Q: What does r²SCAN+rVV10 give for TlSe-type TlInSe₂?
A: The volume per atom is 27.9 Å³/atom.
Measurements on it find a volume of 27.90 Å³/atom (diffraction).

Task: estimate the r²SCAN+rVV10 result for scandium zirconium zinc antimonide (ScZr₅ZnSb) (#71).
Answer: volume per atom 21.0 Å³/atom

Task: estimate the r²SCAN result for barium hafnium oxide (Ba₈Hf₆O₁₉) (#123).
Answer: volume per atom 15.9 Å³/atom

Q: What does r²SCAN+rVV10 give for cesium magnesium tin selenide (Cs₂MgSnSe₄) (#121)?
A: The volume per atom is 32.4 Å³/atom.

Task: estimate the r²SCAN result for titanium sulfide (Ti₁₈S₁₉) (#8).
Answer: volume per atom 15.1 Å³/atom

Q: What does r²SCAN give for tantalum vanadium beryllium silicide (Ta₃V₂BeSi₃) (#193)?
A: The volume per atom is 13.7 Å³/atom.

Q: What does r²SCANh give for barium copper selenide (BaCu₄Se₃) (#63)?
A: The volume per atom is 20.1 Å³/atom.

Task: estimate the r²SCAN result for copper gold thallium telluride (Cu₁₈Au₆TlTe) (#63).
Answer: volume per atom 14.4 Å³/atom